Calculated properties

Compound, Space group, experiment, Theory, Result
In2MnPbI6, R3, -, r2SCAN+U+rVV10, Pb 6s orbital occupancy per atom 2.0; occupied Pb 6s band centre relative to the VBM -7.34 eV; Pb 6p orbital occupancy per atom 1.6; Mn 3d orbital occupancy per atom 5.3; occupied Mn 3d band centre relative to the VBM -4.23 eV; In 5s orbital occupancy per atom 2.0
orthorhombic osmium hexafluoride, -, -, r2SCAN+rVV10, mean local plus induced spin moment per Os atom 2 μ_B
AsHSe2, P-1, -, r2SCAN+rVV10, DOS effective mass md* of the conduction band 0.54 m₀; NC (300 K) 9.9e+18 cm⁻³; energy separation between the two lowest conduction bands 0.23 eV; hole effective mass mh* 0.25 m₀; valence-band density-of-states effective mass 0.52 m₀; VB effective density of states at 300 K 9.3e+18 cm⁻³
ordered Cs1.5K0.5MgCl4, P-3m1, -, r2SCAN+rVV10 shifted to the HSE06 gap, photon energy at which the direct absorption coefficient reaches 1 μm⁻¹ 6.50 eV; calculated absorption edge offset above Eg 0.07 eV; photon energy at which the direct absorption coefficient reaches 10 μm⁻¹ 7.54 eV; coefficient of direct absorption for 589 nm light 0.00 per μm; ideal solar cell efficiency for a 0.5 μm thick absorber with direct absorption only 0.0 %
ZnYSi, P-6m2, -, DFT-r2SCAN, ε′(633 nm) 2.2; imaginary part of the dielectric constant at a wavelength of 633 nm 14
Sr3Pd3Al2, Pnma, -, DFT-r2SCAN, "unscreened plasma frequency 2.11 eV; vF,rms 3.29 ×10⁵ m/s; ρλ 39.5 ×10⁻¹⁶ Ω m²; minimum plasma frequency 1.67 eV; maximum Drude plasma frequency 2.77 eV; ρ0λ along the best axis 24.5 ×10⁻¹⁶ Ω m²"
TiNiFrOF5, Imma, -, r2SCAN+U, electron m* (∥ a) 0.70 m₀; electron effective mass along the c axis 28 m₀
CrYC2, P6_3/mmc, -, DFT-r2SCAN, reflectance at 450 nm 42 %; reflectance at 550 nm 43 %; reflectance at 633 nm 44 %; reflectance at 650 nm 45 %
V5MnRu2, I4/mmm, -, DFT-r2SCAN, V/N 13.0 Å^3/atom
Cr2CoBaO8, C2/m, -, r2SCAN+U shifted to the HSE06 gap, photon energy at which the direct absorption coefficient reaches 1 μm⁻¹ 2.99 eV; calculated absorption edge offset above Eg 0.43 eV; photon energy at which the direct absorption coefficient reaches 10 μm⁻¹ 3.22 eV; coefficient of direct absorption for 589 nm light 0.00 per μm; ideal solar cell efficiency for a 0.5 μm thick absorber with direct absorption only 4.2 %
GaHgCs2I3, Immm, -, DFT-HSE06, calculated direct band gap 0.17 eV; calculated E_gap with SO coupling 0.31 eV; calculated minimum direct band gap with spin-orbit coupling 0.32 eV
ScVF7, Cmcm, -, r2SCAN+U, DOS effective mass md* of the conduction band 25 m₀; NC (300 K) 3.1e+21 cm⁻³; E(next same-spin CB) − E(lowest CB) 0.00 eV; valence-band density-of-states effective mass 35 m₀; VB effective density of states at 300 K 5.2e+21 cm⁻³; splitting between the top valence band and the next same-spin band 0.00 eV
Ti4FeTe8, C2/m, -, r2SCAN+rVV10, DOS at EF with SOC 0.47 per eV per atom
Tl2CdBr4, Pbam, -, DFT-HSE06, calculated energy band gap 3.52 eV
C22H16CuN10O6, P-1, -, r2SCAN+rVV10, V/N 9.6 Å^3/atom
Mo2VNb2, R-3m, -, DFT-r2SCAN, avg. Im ε_inter for λ from 800 to 2500 nm 60
Y8Te, P-62m, -, DFT-r2SCAN, "unscreened plasma frequency 2.15 eV; vF,rms 2.62 ×10⁵ m/s; ρλ 28.9 ×10⁻¹⁶ Ω m²; minimum plasma frequency 1.29 eV; maximum Drude plasma frequency 3.25 eV; ρ0λ along the best axis 13.0 ×10⁻¹⁶ Ω m²"
LaLi2AtO6, R-3, -, DFT-r2SCAN, mean Bader basin volume V_Bader of Li 3.0 Å³; mean Bader basin volume V_Bader of La 19.7 Å³; mean Bader basin volume V_Bader of At 11.1 Å³; mean Bader basin volume V_Bader of O 16.1 Å³
scandium(III) telluride (Sc2Te3), Immm, "Sc2Te3 (Fddd): volume 29.41 Å³/atom (298 K, diffraction)", r2SCAN+rVV10, V/N 30.0 Å^3/atom
21R-SiC, R3m, "SiC (4H, P63mc): hole mass 0.66 m_e (in the basal plane, uppermost valence band, optically detected cyclotron resonance), hole mass 1.75 m_e (along c, uppermost valence band, optically detected cyclotron resonance)", DFT-r2SCAN, m* of holes parallel to the (001) plane 1.1 m₀; effective mass of holes in the c direction 1.5 m₀
HfZnBa2Te5, Cmc2_1, -, r2SCAN+rVV10, Ba 5p orbital occupancy per atom 6.0; occupied Ba 5p band centre relative to the VBM -13.15 eV; Zn 3d orbital occupancy per atom 10; occupied Zn 3d band centre relative to the VBM -6.86 eV; Hf 5d orbital occupancy per atom 2.7; Te 5s orbital occupancy per atom 1.8
AuRb6H2Cl3, C2/m, -, r2SCAN+rVV10, electron effective mass along [010] 0.38 m₀; electron effective mass me* at 11° from c 2.1 m₀; me* at 11° from the (100) plane normal 4.0 m₀
TlMnAuS2, Cmme, -, DFT-r2SCAN, calculated direct band gap 1.15 eV; calculated E_gap with SO coupling 0.80 eV
Cr2FeFrO8, P-3, -, r2SCAN + SOC, magnetocrystalline anisotropy constant 0.036 MJ/m³; magnetic anisotropy energy (MAE) 0.047 meV per magnetic atom